DFT results

formula  space group  system  lab value  functional  ionization potential (IP) [eV]
(001) lithium iodide surface  Fm-3m  11.8 Å thick  LiI (Fm-3m): ionisation energy 7.3 eV (photoemission threshold)  LAK  6.3
(010) SnHfS3 surface  Pnma  7.4 Å thick  -  GGA-PBEsol  6.0
(010) niobium pentoxide surface  Pmmn  6.4 Å thick  Nb2O5 (phase not stated): ionisation energy 7.79 eV  PW91  5.8
HfSSe  -  two-dimensional (2D) nanosheet  -  GGA-PBE  5.8
(110) indium phosphide surface  -  8.4 Å thick  ionisation energy 5.85 eV ((110) face, photoemission)  HSE06@PBE  5.6
Cd3ZnS2Se2  Cm  (010) surface, 6.3 Å film  -  GGA-PBE  5.8
(101) NaGaTe2 surface  I4/mcm  13.0 Å thick  -  GGA-PBEsol  5.0
SnGeS2  P21/m  sheet, 2 layers  -  DFT-LDA  5.0